Calculated properties

At the DFT-r2SCAN level, Hf2CO (space group I41/amd) shows a formation energy of -1.88 eV atom⁻¹.

According to MS-B86bl, chalcopyrite GaCuS2 has a formation energy of -0.48 eV atom⁻¹.

According to DFT (LDA), ScPd (space group Pm-3m) has a N(E) within ~0.4 eV of EF of 0.714 states/eV per atom.

According to DFT-r2SCAN, Li4RbCsCl6 (space group C2/m, no. 12) has a formation energy of -2.13 eV atom⁻¹.

At the DFT-r2SCAN level, Zr3C2 (space group R-3m, no. 166) (on the lattice of Ta3C2) shows an ab-plane electron-phonon resistivity at room temperature of 17.83 micro-ohm cm, a c-axis electron-phonon resistivity at room temperature of 17.29 micro-ohm cm, a λ of 0.203 and an electron mean free path at room temperature of 11.86 nm.

At the sX-LDA level, rock-salt SrO (space group Fm-3m) (+3.6% shear strain between [001] and [110]) shows a calculated energy gap of 4.40 eV. In experiments on unstrained SrO (Fm-3m), the band gap is 5.8 eV.

At the MACE-MPA-0 (machine-learned potential) level, AlIrMnTa (space group F-43m, no. 216) (-0.75% uniaxial strain along [111]) (remark: without LO-TO splitting) shows a highest optical phonon frequency at Γ of 305 1/cm.

According to DFT-PBEsol, beta-Sn3N4 (space group P63/m, no. 176) has an elastic Debye temperature θD of 304.2 K.

According to PBEsol+D3, Sr2LiNSe (space group P4/mmm, no. 123) has a lowest ω_opt(Γ) (< 0 if imaginary) of 51.72 1/cm.

According to DFT-HSE06, ordered Ti0.5Hf0.5B (space group Amm2, no. 38) (remark: without LO-TO splitting) has a highest optical phonon frequency at Γ of 712 1/cm.

According to GFN1-xTB (tight binding), Si5CGe4 (space group I-4m2, no. 119) (at 12 GPa) has a lowest ω_opt(Γ) (< 0 if imaginary) of 40.59 1/cm.

According to DFT-r2SCAN, Zr6C5 (space group C2/m, no. 12) (remark: without LO-TO splitting) has a highest optical phonon frequency at Γ of 640 1/cm.

At the DFT-r2SCAN level, ordered Mg0.25Zn0.75Te (space group P-43m, no. 215) (+1.5% biaxial strain in the (110) plane) shows a calculated lowest direct band-gap energy E_dir of 1.701 eV. In experiments on unstrained Mg0.25Zn0.75Te (alloy, F-43m), the band gap is 2.4 eV (UV-vis-NIR transmittance).

At the MACE-MPA-0 (machine-learned potential) level, WCs2O4 (space group I-42m, no. 121) shows a lowest ω_opt(Γ) (< 0 if imaginary) of 30.35 1/cm.

According to DFT-HSE06, InGa4P2As3 (space group R3m) (+1.2% biaxial strain in the (0001) plane) has a calculated lowest direct band-gap energy E_dir of 1.260 eV, a strain energy of 3.400 meV/atom and an average of the two in-plane principal stresses (tension taken as positive) of 1.938 GPa.

At the DFT-HSE06 level, SnPbZnMgS4 (space group P2/m, no. 10) (+2.4% uniaxial strain along [010]) shows a calculated lowest direct band-gap energy E_dir of 0.660 eV.